Calculated properties

According to SevenNet-0+D3(BJ) (machine-learned potential), ordered GaTe0.25Se0.75 (R3m) has a bulk elastic modulus of 30 GPa.
According to r²SCAN, Ga3Al2P2Sb3 (I-4m2) has a mean atomic volume of 25.3 Å^3/atom.
According to PBEsol+SOC, USiO4 (I41/amd) has a net spin moment of 0.28 μB/atom.
According to PBEsol, Zr3W2 (I4/mmm) has a bulk elastic modulus of 135 GPa.
According to SevenNet-0 (machine-learned potential), Ta2Co2AlAs (I-42d) has a formation energy of -0.38 eV/atom.
According to LDA, MnIr3O8 (R-3m) has a net spin moment of 0.19 μB/atom.
At the PBEsol level, YFe2NiGa4 (R-3m) shows an elastic stiffness c13 of 71.39 GPa, an elastic stiffness c33 of 166.1 GPa, an elastic stiffness c44 of 66.50 GPa, a maximum site-projected spin moment of 0.250 μB, a Voigt-Reuss-Hill Poisson ratio ν_VRH of 0.285 and a longitudinal sound speed in the polycrystalline material of 5.198 km/s.
At the r²SCAN level, Ag2GeS3 (Cc) (+3% (001) biaxial strain, out-of-plane dimension fixed) shows an average electron effective mass of 0.16 m_e.
According to r2SCAN+rVV10, VTiPtSe6 (P3m1) (on the lattice of VSnPtSe6) has a net spin moment of 0.13 μB/atom.
According to LDA, KBaBi (F-43m) has a modulus of rigidity (Hill average) of 9.14 GPa, a polycrystalline Young's modulus (Hill) of 23.96 GPa, an elastic stiffness c11 of 35.48 GPa, an elastic stiffness c12 of 13.81 GPa and an elastic stiffness c44 of 8.16 GPa.
At the HSE06 level, Mg2Pb2S3Se (Cmm2) shows a mean atomic volume of 29.5 Å^3/atom.
According to SCAN, YPS (Y2Si2O7) (Fd-3m) (+1% axial strain along [110] at fixed cross-section) (remark: doubtful) has an average electron effective mass of 1.34 m_e.
According to r²SCAN, Ca2SF2 (P-3m1) (remark: doubtful) has a hole effective mass (harmonic mean over directions) of 1.188 m_e.
According to DD-RSH-CAM, rocksaline MgMoN2 (+1.5% [11-20]/[0001] shear strain) has a theoretical minimum direct band gap of 2.496 eV and a median optical transition energy of 6.002 eV.
According to LDA, Ba3SSe2 (P-3m1) has an elastic Debye temperature θD of 233.1 K.
According to PBEsol, MnPd4Pt (C2/m) (+3% (001) biaxial strain, out-of-plane dimension fixed) has an average nearest-neighbor distance ⟨dNN⟩ of 2.754 Å, a distance from platinum to the closest atom in its first coordination shell of 2.753 Å and a longest Pt–neighbour distance in the first coordination sphere of 2.824 Å.
According to EAM (force field), Pd2PtCu5 (Cmmm) has a mean atomic volume of 12.8 Å^3/atom.
According to r²SCAN, Co3CuO (Pm-3m) has a net spin moment of 0.86 μB/atom.
At the PBEsol level, CaTiN2 (I-42d) (remark: doubtful) shows an average electron effective mass of 1.36 m_e.
According to LDA, vanadium disilicide (VSi2) (I4/mmm) has a mean atomic volume of 12.3 Å^3/atom. Experimentally, VSi2 (P6422) has a volume of 12.82 Å³/atom (diffraction).
At the PBEsol level, WV4 (I4/m) (+1% (001) biaxial strain) shows an average DOS within approximately ±0.2 eV of the Fermi level of 1.402 states/eV per atom, an energy relative to the unstrained structure of 2.899 meV atom⁻¹ and an average in-plane stress (tensile positive) of 3.411 GPa.
According to HISS, NbPt (Pnma) (lattice parameters set to NbCo values) has an average DOS within approximately ±0.4 eV of the Fermi level of 0.411 states/eV per atom.
At the HSE06 level, Cs2PdF3Cl (Amm2) (remark: doubtful) shows an average electron effective mass of 2.29 m_e.
At the GW (G0W0 from r2SCAN) level, ordered Sr0.5Ca0.5O2 (C2/m) shows a theoretical energy band gap of 5.35 eV.